Calculated properties

AlBiO3 (C2/m), -1% biaxial strain in the (001) plane by DFT-r2SCAN → lattice constant a 9.566 Å, unit cell dimension b 3.830 Å, c-axis length 6.660 Å, ρ 7.839 g/cc, mean distance to the closest neighbouring atom 1.942 Å, d_min(Al–first shell) 1.895 Å; vs experiment: unstrained AlBiO3 (perovskite, R3c): density = 8.201 g/cm³ (from unit-cell volume)
LiTaO2 (R3m) by DFT-PBEsol → lattice constant a 2.879 Å, c-axis length 15.94 Å, ρ 9.573 g/cc, mean distance to the closest neighbouring atom 2.102 Å
C₁₀H₁₄O₄Pt (P-1) by r²SCAN+rVV10 → lattice constant a 5.695 Å, unit cell dimension b 6.781 Å, c-axis length 7.898 Å, ρ 2.503 g/cc, mean distance to the closest neighbouring atom 1.173 Å, d_min(Pt–first shell) 1.984 Å; vs experiment: a = 5.724, b = 7.075, c = 7.942 Å (single crystal, 200 K, single-crystal X-ray diffraction, on the paper's own axes)
SnS2 (R-3m) by r²SCAN+D3(BJ) → lattice constant a 3.658 Å, c-axis length 53.49 Å, ρ 4.407 g/cc, mean distance to the closest neighbouring atom 2.569 Å; vs experiment: a = 3.64, c = 53 Å (rhombohedral R-3m); SnS2 (hexagonal, P-3m1): density = 4.5 g/cm³
C22H14 (P-1) by HSE06+D3 → lattice constant a 6.145 Å, c-axis length 14.48 Å, ρ 1.375 g/cc, mean distance to the closest neighbouring atom 1.151 Å, d_min(C–first shell) 1.083 Å, maximum first-shell C–neighbour separation r_max 1.447 Å; vs experiment: a = 7.597, b = 8.999, c = 11.034 Å (single crystal, 200 K, single-crystal X-ray diffraction, on the paper's own axes)
VPt₂Al₄ (R-3m) by DFT-PBEsol (remark: not the ground state) → lattice constant a 4.255 Å, c-axis length 20.50 Å, ρ 8.512 g/cc, mean distance to the closest neighbouring atom 2.546 Å, d_min(Pt–first shell) 2.525 Å, maximum first-shell Pt–neighbour separation r_max 2.953 Å
B2 IrAl (Pm-3m), at a pressure of 12 GPa by DFT-r2SCAN → lattice constant a 2.951 Å, ρ 14.16 g/cc, mean distance to the closest neighbouring atom 2.556 Å, d_min(Ir–first shell) 2.556 Å, maximum first-shell Ir–neighbour separation r_max 2.556 Å, relative volume change -4.208 %; vs experiment: IrAl (Pm-3m) at ambient pressure: a = 2.988 Å (polycrystal, X-ray diffraction); IrAl (Pm-3m) at ambient pressure: density = 13.709 g/cm³ (X-ray)
NaInS₂ (I-42d) by DFT-r2SCAN → lattice constant a 6.478 Å, c-axis length 10.07 Å, ρ 3.175 g/cc, mean distance to the closest neighbouring atom 2.545 Å
hafnium indium carbide MAX phase, -3% [1-100] uniaxial strain by DFT-r2SCAN → lattice constant a 3.241 Å, c-axis length 14.87 Å, ρ 11.67 g/cc, mean distance to the closest neighbouring atom 2.451 Å, d_min(C–first shell) 2.225 Å, maximum first-shell C–neighbour separation r_max 2.263 Å; vs experiment: unstrained Hf2InC (P63/mmc): a = 3.309, c = 14.723 Å (powder), density = 11.57 g/cm³ (theoretical density from lattice parameters)
Rh4CuAl5 (P4/mmm) by DFT-r2SCAN → lattice constant a 2.965 Å, c-axis length 14.97 Å, ρ 7.701 g/cc, mean distance to the closest neighbouring atom 2.573 Å
ordered Sc₀.₄In₀.₂Ga₀.₄N (R3m), at a pressure of 3 GPa by DFT-r2SCAN → lattice constant a 3.129 Å, c-axis length 38.05 Å, ρ 6.395 g/cc, mean distance to the closest neighbouring atom 2.190 Å, d_min(Sc–first shell) 2.209 Å, maximum first-shell Sc–neighbour separation r_max 2.233 Å
UNi2B2C (I4/mmm), +0.75% uniaxial strain along [110] by DFT-PBEsol → lattice constant a 3.457 Å, c-axis length 10.43 Å, ρ 10.36 g/cc, mean distance to the closest neighbouring atom 1.843 Å, d_min(Ni–first shell) 2.049 Å, maximum first-shell Ni–neighbour separation r_max 2.049 Å
TaNb₂VO₁₀ (Cm), at a pressure of 8 GPa by DFT-r2SCAN → lattice constant a 7.423 Å, unit cell dimension b 7.278 Å, c-axis length 7.055 Å, ρ 5.729 g/cc, mean distance to the closest neighbouring atom 1.848 Å, d_min(Nb–first shell) 1.903 Å
MgHg₅Te₆ (P3m1) by DFT-r2SCAN → lattice constant a 4.635 Å, c-axis length 22.79 Å, ρ 7.022 g/cc, mean distance to the closest neighbouring atom 2.837 Å, d_min(Mg–first shell) 2.808 Å, maximum first-shell Mg–neighbour separation r_max 2.815 Å
Ta₂Al₃ (Cmcm), at a pressure of 20 GPa by DFT-r2SCAN → lattice constant a 2.743 Å, unit cell dimension b 24.93 Å, c-axis length 4.285 Å, ρ 10.04 g/cc, mean distance to the closest neighbouring atom 2.558 Å, d_min(Ta–first shell) 2.651 Å
Cs₃TaO₄ (I-42m) by DFT-HSE06 → lattice constant a 6.212 Å, c-axis length 11.58 Å, ρ 4.783 g/cc, mean distance to the closest neighbouring atom 2.279 Å